Simulation summary

Q: What does LDA give for CaC2 (calcium carbide) (I4/mmm, No. 139)?
A: The volume is 15 Å³/atom.
Measurements on CaC2 (P-1) find a volume of 16.32 Å³/atom (diffraction).

Q: What does SevenNet-l3i5 (machine-learned potential) give for Co3Ni3Pt2 (P-4m2, No. 115) ((001) biaxial strain, ε = -1.6%)?
A: The volume is 12 Å³/atom.

Q: What does PET-OMat-S (machine-learned potential) give for AsIn5NP3 (Cc, No. 9) (Cc-ordered, unlike-pair fraction 42%)?
A: The volume is 25 Å³/atom.

Task: estimate the PET-OMat-S (machine-learned potential) result for CaCuGeSe3 (P-6, No. 174).
Answer: volume 24 Å³/atom

Task: estimate the MACE-MPA-0 (machine-learned potential) result for AlGaIn2O6 (Cm, No. 8) (uniaxially strained by +2.25% along [010]).
Answer: volume 12 Å³/atom

Task: estimate the PBEsol result for BiIn2Sb (P2_1/m, No. 11) ((001) biaxial strain, ε = +0.8%).
Answer: volume 29 Å³/atom

Q: What does GFN1-xTB (tight binding) give for Si2Sn (P-3m1, No. 164)?
A: The volume is 25 Å³/atom.

Task: estimate the PET-OMAD-S+D3(BJ) (machine-learned potential) result for C6GeSi5 (Cm, No. 8).
Answer: volume 10 Å³/atom

Task: estimate the PBEsol result for GeO8Sn3 (C2/m, No. 12) ((001) biaxial strain, ε = +1.5%).
Answer: volume 12 Å³/atom

Q: What does optB88-vdW give for Pt3SSe5 (P3m1, No. 156)?
A: The volume is 22 Å³/atom.

Q: What does rigid-ion Morse (force field) give for O4SiSn (F-43m, No. 216)?
A: The volume is 23 Å³/atom.

Task: estimate the SevenNet-0 (machine-learned potential) result for Pb2S6SnTi (Pmm2, No. 25).
Answer: volume 26 Å³/atom

Task: estimate the RPBE result for cubic titanium carbide.
Answer: volume 10 Å³/atom
Measurements on it find a volume of 10.13 Å³/atom (diffraction).

Task: estimate the PBE+D3(BJ) result for vacancy-ordered double perovskite Br6Rb2Se.
Answer: volume 33 Å³/atom

Q: What does LDA give for TaO2 (tantalum dioxide) (Pa-3, No. 205)?
A: The volume is 10 Å³/atom.
As measured, TaO2 (I41/a) has a volume of 11.31 Å³/atom (diffraction).

Task: estimate the PET-OMAD-S (machine-learned potential) result for ScAuGe (P63mc) (+2% biaxial strain in the (11-20) plane).
Answer: volume 19 Å³/atom
Experiment gives unstrained ScAuGe (P63mc) a volume of 18.34 Å³/atom (diffraction).

Q: What does SevenNet-0+D3(BJ) (machine-learned potential) give for MgO4Zn3 (Cc, No. 9)?
A: The volume is 12 Å³/atom.

Task: estimate the PET-MAD-S 1.6 (machine-learned potential) result for TiPdSi2 (Pmc21) (-1% biaxial strain in the (010) plane).
Answer: volume 15 Å³/atom

Task: estimate the PBE result for BNi6V6 (Fd-3m, No. 227).
Answer: volume 12 Å³/atom

Q: What does PBE give for corundum-type V2O3 (R-3c)?
A: The volume is 10 Å³/atom.
In experiments on it, the volume is 9.88 Å³/atom (diffraction).

Task: estimate the PBEsol result for Bi3Sr5 (P6_3/mcm, No. 193) (uniaxially strained by +2.25% along [1-100]).
Answer: volume 38 Å³/atom

Q: What does PBE+D3(BJ) give for WMoS4 (P-3m1) (-1% biaxial strain in the (0001) plane)?
A: The volume is 17 Å³/atom.

Q: What does MACE-MPA-0 (machine-learned potential) give for orthorhombic nickel monosilicide (Pnma, No. 62) ((001) biaxial strain, ε = +1.6%)?
A: The volume is 12 Å³/atom.
As measured, unstrained NiSi (Pnma) has a volume of 12.15 Å³/atom (diffraction).

Q: What does rVV10 give for 1T-chromium ditelluride (P-3m1, No. 164)?
A: The volume is 27 Å³/atom.

Q: What does PBEsol give for GeIr6SiTa (P-6, No. 174)?
A: The volume is 14 Å³/atom.

Task: estimate the PBE result for CdPbS2 (P3m1, No. 156) (under an applied pressure of 3 GPa).
Answer: volume 29 Å³/atom

Task: estimate the AM05 result for NaSbSeTe (P3m1, No. 156).
Answer: volume 36 Å³/atom

Q: What does MACE-MPA-0 (machine-learned potential) give for Cu2MgO3 (Cmc2_1, No. 36)?
A: The volume is 12 Å³/atom.
Experimentally, Cu2MgO3 (Pmmn) has a volume of 9.94 Å³/atom (diffraction).

Task: estimate the LDA result for Ta3VO10 (Pm).
Answer: volume 13 Å³/atom

Task: estimate the PBE result for HfZrO4 (HZO) (R-3m, No. 166).
Answer: volume 11 Å³/atom

Task: estimate the PBEsol result for CsCl-type ruthenium aluminide.
Answer: volume 13 Å³/atom
Measurements on it find a volume of 13.39 Å³/atom (diffraction).

Task: estimate the PBEsol result for CsP2Ti2 (I4/mmm, No. 139).
Answer: volume 25 Å³/atom